- CsRbAuF6 (Cm), +2% biaxial strain in the (010) plane: DFT (r2SCAN) theoretical energy gap 0.0 eV
- orthorhombic carbon dioxide (CO2) (Pnma): rVV10 theoretical energy gap 6.3 eV
- cubic Cu1 Pt1 (Pm-3m): PBEsol+SOC theoretical energy gap 0.0 eV
- ε-triiron nitride: HSE12s theoretical energy gap 0.0 eV
- triclinic Nb2 O8 Pd3 (P-1), in the unit cell of Cu3Nb2O8: HSE12s (remark: doubtful) theoretical energy gap 2.0 eV
- Ag2ZnPbSe4 (I-4), on the lattice of Ag2ZnGeSe4: hybrid DFT (HSE06) theoretical energy gap 0.3 eV
- trigonal BaSi2 (P-3m1), +1.5% biaxial strain in the (10-10) plane: DFT (r2SCAN) theoretical energy gap 0.0 eV; vs expt.: unstrained BaSi2 (Pnma): band gap = 1.24 eV (diffuse reflectance)
- WHfVO6 (P2): PBEsol+DMFT theoretical energy gap 0.0 eV